{"formula": "PtCu5", "sg": "No. 10", "xc": "DFT (PBE)", "ΔEf [eV per atom]": -0.08}
{"formula": "CdCl2-type CoCl2", "experiment": "optical gap = 3.35 eV (single crystal, charge-transfer absorption edge)", "xc": "rev-vdW-DF2", "remark": "doubtful: the gap is so narrow that the bands may be crossed or inverted", "calculated electronic band gap [eV]": 0.11}
{"formula": "Y2InAlN4", "sg": "No. 10", "xc": "DFT (PBEsol)", "softest optical mode frequency at q = 0 (negative if unstable) [1/cm]": 34.94, "average electronic part of the relative permittivity": 8.338, "n∞ (orientational average)": 2.888}
{"formula": "Y2ScBiO6", "sg": "No. 146", "xc": "DFT (PBEsol)", "ρ_calc [g/cm³]": 6.233, "mean nearest-neighbour (NN) spacing [Å]": 2.171, "a [Å]": 5.713, "unit-cell edge length c [Å]": 14.92, "average Y-site bond length (6 nearest neighbors) [Å]": 2.274}